First-principles data

Compound & Space group & Method & Remark & Result & experiment \\
\hline
Mo1 S3 Te1 V1 & No. 156 & r2SCAN & - & magnetization M 0.15 μ_B/atom & - \\
tetragonal barium dioxide & No. 139 & r2SCAN+rVV10 & without LO-TO splitting & highest Γ-point phonon frequency 914 cm-1 & highest zone-centre phonon 843 cm⁻¹ (powder, Raman) \\
ordered CdS$_{0.75}$Te$_{0.25}$ & No. 156 & Stillinger-Weber (force field) & - & VRH shear modulus G 32.95 GPa; polycrystalline Young's modulus (Hill) 82.71 GPa; second-order elastic constant C$_{11}$ 101.0 GPa; second-order elastic constant C$_{12}$ 35.19 GPa; second-order elastic constant C$_{13}$ 31.63 GPa; second-order elastic constant C$_{33}$ 107.5 GPa & - \\
Au3TaSe2Te2 & Cmm2 & PET-OMat-S (machine-learned potential) & - & lowest q = 0 optical phonon frequency ν$_{opt}$ (minus sign if imaginary) 31.67 cm-1 & - \\